hexagonal Re(10-11) on orthorhombic Ta3N5(110) by r2SCAN+rVV10 (remark: this method failed a lab check: work of separation) => work of separation 3.02 J/m²
cubic MgAl2O4(100)/cubic Ge(100) interface, lattice match 2 by r2SCAN+rVV10 with HSE06 band edges => valence offset (film less substrate) -4.09 eV, conduction offset (film less substrate) 2.51 eV
film of cubic Pd3Sn(111) on hexagonal WSe2(0001) by r2SCAN+rVV10 with HSE06 band edges (remark: this method failed a lab check: a barrier's change between two metals on one substrate) => electron barrier 0.524 eV, hole barrier 0.891 eV
P-3m1 Er2O2Se(01-11) on I4/mcm CsN3(112) by r2SCAN+rVV10 with HSE06 band edges (remark: 4f levels left out) => valence offset (film less substrate) 2.04 eV, conduction offset (film less substrate) -0.393 eV
interface of Al0.6875Ga0.3125Sb with GaSb (substrate: GaSb(001)) by HSE06+SOC => electron barrier from the first layer into the second -0.442 eV, hole barrier from the first layer into the second -0.304 eV, theoretical first layer's gap 1.34 eV, theoretical second layer's gap 0.589 eV
film of hexagonal Re(0001) on rhombohedral Ba3P2O8(0001) by r2SCAN+rVV10 with HSE06 band edges (remark: this method failed a lab check: a barrier's change between two metals on one substrate) => electron barrier 2.66 eV, hole barrier 4.40 eV
film of cubic HoRh(110) on cubic TiNiSn(110) by r2SCAN+rVV10 with HSE06 band edges (remark: this method failed a lab check: a barrier's change between two metals on one substrate; 4f levels left out) => electron barrier 0.0962 eV, hole barrier 0.499 eV
tetragonal MgF2(100)/cubic NaF(100) interface by r2SCAN+rVV10 with HSE06 band edges => valence offset (film less substrate) -1.42 eV, conduction offset (film less substrate) -0.628 eV
interface of Al0.1875Ga0.8125N with In0.125Ga0.875N (substrate: GaN(0001)) by HSE06+SOC (remark: this method failed a lab check: barrier for holes) => hole barrier from the first layer into the second -0.279 eV
rhombohedral Ga2O3(01-12)/rhombohedral Ba3P2O8(0001) interface by r2SCAN+rVV10 with HSE06 band edges => valence offset (film less substrate) -0.646 eV, conduction offset (film less substrate) -3.07 eV
rhombohedral RbSmSe2(10-14)/cubic AlSb(110) interface by r2SCAN+rVV10 with HSE06 band edges (remark: 4f levels left out) => valence offset (film less substrate) -1.10 eV, conduction offset (film less substrate) -0.146 eV
Hf3Cd/amorphous Al2O3 interface by r2SCAN with HSE06 band edges (remark: a learned potential made the glass; doubtful) => hole barrier 4.63 eV
interface of Al0.125Ga0.875N with Al0.875Ga0.125N (substrate: Al0.1875Ga0.8125N(0001)) by HSE06+SOC (remark: this method failed a lab check: barrier for holes) => hole barrier from the first layer into the second 0.425 eV
cubic HfO2(111) on hexagonal CdBr2(0001) [4H polytype] by r2SCAN+rVV10 => work of separation 0.244 J/m², shortest distance across 3.14 Å, interface dipole 0.144 eV
Mn2FeGe3 (Cmmm, No. 65) by r2SCAN => net magnetic moment 1.03 μB/atom
cubic PdCu3(111) on cubic Au(111), lattice match 2 by r2SCAN+rVV10 => work of separation 2.81 J/m², shortest distance across 2.50 Å, contact potential -0.350 eV
amorphous Si0.6Ga0.4O1.8/GaN insulator-semiconductor interface by r2SCAN with hybrid band edges (remark: a learned potential made the glass; this method failed a lab check: barrier for electrons) => electron barrier 2.26 eV
orthorhombic RuSb2(010)/cubic ScNiSb(110) interface by r2SCAN+rVV10 with HSE06 band edges => valence offset (film less substrate) -0.595 eV, conduction offset (film less substrate) -0.434 eV
tetragonal Zr2Ni(101) on hexagonal MoS2(0001) by r2SCAN+rVV10 (remark: this method failed a lab check: work of separation) => work of separation 1.60 J/m²
tetragonal AgAlSe2(110) on cubic Si(111) by r2SCAN+rVV10 => shortest distance across 2.33 Å
cubic ZnSe(110)/cubic SrF2(110) interface by r2SCAN+rVV10 with HSE06 band edges => valence offset (film less substrate) 4.31 eV, conduction offset (film less substrate) -2.42 eV
rhombohedral FeBO3(10-11) on tetragonal SnO2(100) by r2SCAN+rVV10 => work of separation 0.936 J/m², shortest distance across 1.86 Å, interface dipole -0.866 eV
CdTe(110)–Mo interface by r2SCAN => interface energy 1.49 J/m²
rhombohedral ScCl3(0001)/hexagonal ZnO(0001)A interface by r2SCAN+rVV10 with HSE06 band edges => valence offset (film less substrate) -0.412 eV, conduction offset (film less substrate) 2.22 eV
Pmmn Ag3Sn(001) on P-6m2 MoP(10-11) by r2SCAN+rVV10 => work of separation 2.25 J/m², shortest distance across 2.60 Å, contact potential 0.0427 eV
rhombohedral Sr2NBr(10-14) on tetragonal CuInSe2(110) by r2SCAN+rVV10 => work of separation 0.770 J/m², shortest distance across 2.13 Å, interface dipole -1.49 eV
Ge(001)–Mo3Ge interface by r2SCAN with HSE06 band edges => electron barrier 0.667 eV, hole barrier -0.0142 eV
Heusler Fe2MnGe by revTPSS => largest atomic moment 2.50 μB, magnetisation 0.00 T, size of the spin polarisation at Fermi level 0.00 %, lead of parallel spins over the best other order -18 meV per magnetic atom; vs lab value: Fe2MnGe (hexagonal DO19, P63/mmc): saturation moment per atom = 1.212 μB (5 K, vibrating sample magnetometry)
zinc-blende GeSi, partner: Mg(0001), face: (1 1 0) by r2SCAN => work of adhesion to Mg(0001) by r2SCAN 1.55 J/m², wetting ratio with Mg(0001) by r2SCAN 1.266, energy of the interface with Mg(0001) by r2SCAN 0.50 J/m²
cubic K2Pt(111) on orthorhombic LaGaO3(110) by r2SCAN+rVV10 => work of separation 0.922 J/m², shortest distance across 2.62 Å, interface dipole -0.553 eV
Im-3m Nb(110) on Ima2 Ca2Ga2O5(110) by r2SCAN+rVV10 => shortest distance across 2.12 Å, interface dipole 2.02 eV
Cmcm TaB(010) on Pnma Ca3SiO(001) by r2SCAN+rVV10 => shortest distance across 2.71 Å, interface dipole 2.47 eV